DFT results

r2SCAN+U gives NaGdTi2O6 (Pmn2_1) (remark: the magnetic order is undecided) a magnetization M of 0.70 μB/atom.
DFT-PBE predicts that Na3H(OH)2 (Ama2) has a B0 of 17 GPa.
DFT-HSE06 predicts that CaHfN2 (P6_3/mmc) has a magnetization M of 0.00 μB/atom.
r2SCAN+D4 predicts that La2S3 (lanthanum sesquisulfide) (Pnma) has an average volume per atom of 25.0 Å³/atom. In the lab, La2S3 (Pnma) shows a volume of 25.78 Å³/atom (diffraction).
r2SCAN+rVV10 predicts that RbCuMnF6 (C2/c) has a heat of formation of -2.62 eV/atom.
rev-vdW-DF2 gives HClO (P212121) a calculated lowest direct bandgap of 2.41 eV.
DFT-r2SCAN predicts that HfMnCo2 (Fm-3m) has a crystal density of 10.59 g/cc, a cohesive energy per atom of 5.10 eV/atom and a Fermi-level density of states of 0.38 per eV per atom.
r2SCAN+rVV10 predicts that K2HgIBr3 (P2_1) has an average volume per atom of 36.5 Å³/atom.
DFT-r2SCAN predicts that Mn6Sn2B (P-3m1) has a heat of formation of -0.07 eV/atom.
r2SCAN+rVV10 gives AgFeCl6 (P-1) a maximum local magnetic moment of 3.96 Bohr magnetons, a volume magnetization μ0M of 0.00 T and an energy by which FM order is favored over the best competing order of -14 meV per magnetic atom.
DFT-r2SCAN gives LaPO4 (I41/amd) a lightest principal electron mass of 7.73 mₑ, a m*e along the heaviest axis of 11.25 mₑ, an electron effective mass for density of states calculations of 10.52 mₑ, an energy of the next band above the CBM at the same k-point, relative to the CBM of 0.16 eV, a minimum energy separation to the next conduction band for states near the CBM of 0.00 eV and a magnitude of the exchange splitting of the conduction band edge of 0.00 eV.
DFT-PBE gives Mn3Pd11 (Cmmm) a crystal density of 10.49 g/cc, a cohesive energy per atom of 3.95 eV/atom and a Fermi-level density of states of 0.97 per eV per atom.
DFT-PBE predicts that NaBaAs (P-62m) has a heat of formation of -0.88 eV/atom.
r2SCAN+rVV10 predicts that CuTeSeCl (P2_1/c) has a heat of formation of -0.40 eV/atom.
DFT-r2SCAN gives K2Pb(SO4)2 (R-3m) a heat of formation of -1.85 eV/atom.
DFT-r2SCAN predicts that Li3RuO4 (I-43m) has a maximum altermagnetic spin splitting of 0.15 eV, an avg. altermagnetic splitting ΔE_avg of 0.034 eV and an altermagnetic (AM) stabilisation energy ΔE = min(E_non-AM) − min(EAM) of 3.0 meV per magnetic atom.